compound; space group; functional; result; observed
YBi2O4Cl; P4/mmm; HSE; theoretical band gap Eg 2.4 eV; band gap 2.5 eV (powder, diffuse reflectance)
RhAsS; P213; TASK; theoretical offset of the lowest direct gap above the band gap from the TASK meta-GGA 0.34 eV; -
C3Ca2Li2O9; C2, #5; r²SCAN; "crystallographic density Dx 2.54 g/cc; E_hull (compound itself excluded from the hull) 14 meV per atom; E_coh per atom 5.75 eV/atom"; -
AsBiSr; P21/m, #11; r²SCAN; "crystallographic density Dx 6.69 g/cc; E_hull (compound itself excluded from the hull) 52 meV per atom; E_coh per atom 3.12 eV/atom; DOS at EF 0.27 per eV per atom"; -